Calculated properties

* Ga2AlB2P5 [Cm]: DFT-PBEsol E_form -0.30 eV atom⁻¹
* RhGaSe3 [P2_1/m]: rVV10 E_form -0.41 eV atom⁻¹
* ordered Si0.5Sn0.5 [Pmm2], neutral Si vacancy defect (site 6 of 6), 24-atom cell, Si-rich: SevenNet-0 (machine-learned potential) (remark: doubtful: it relaxed to a cell whose proportions differ from the given one's by over 8%) defect formation energy 2.22 eV
* yttrium monocarbide (YC) [C2/m], (010) face, 3.5 Å film: DFT (r2SCAN) work function Φ 2.67 eV
* MgSc2Se [R-3m], (11-20) face, 5.4 Å film: hybrid DFT (HSE06) DOS within ~0.2 eV of E_F 0.780 states/eV per atom
* YSc2N [R-3m], (11-20) face, 6.5 Å film: hybrid DFT (HSE06) (remark: doubtful: it includes the strain energy of another functional's geometry) surface energy σ 1.20 J/m2
* Ni2AuCuPb4 [P2/m]: DFT (r2SCAN) a-axis lattice constant 5.260 Å, lattice constant b 4.264 Å, cell length c 7.386 Å, mass density 12.10 g/cc, nearest-neighbor distance averaged over all atoms 2.659 Å, average bond length from Cu to its 8 closest atoms 2.757 Å
* UFe2Si2 [I4/mmm], Mn-for-Fe substitution, 1 in 10: DFT (r2SCAN) (remark: doubtful: it includes the strain energy of another functional's geometry) substitutional energy 0.17 eV
* ZrCo2P2, (100) film, about 7 Å thick (on the ordered crystal's own axes), with Cu for the outermost Co: HSE12 DOS within ~0.2 eV of E_F 0.317 states/eV per atom
* Cu2CoCrO4 [C2/m]: DFT-PBEsol a-axis lattice constant 4.890 Å, lattice constant b 2.887 Å, cell length c 11.36 Å
* InGaAlN3 [Cc], Si-for-N substitution (next to 1 Al, 2 Ga and 1 In), 4.17% Si: CAM-B3LYP calculated widest band gap in the vicinity of the Fermi level 3.546 eV, calculated highest occupied to lowest unoccupied eigenvalue gap 3.546 eV, net spin magnetisation per cell 1 μ_B, maximum site-projected spin moment 0.270 μ_B
* CePd2In [P6_3/mmc]: HSE12s (remark: doubtful: the run may have ended in a false, metastable or unconverged electronic or spin state) DOS within ~0.2 eV of E_F 1.213 states/eV per atom, spin polarization near the Fermi level 57.54 %, maximum site-projected spin moment 0.631 μ_B [experiment: ordered moment = 0.11 μB (for Ce, In NMR and NQR in the antiferromagnetic state)]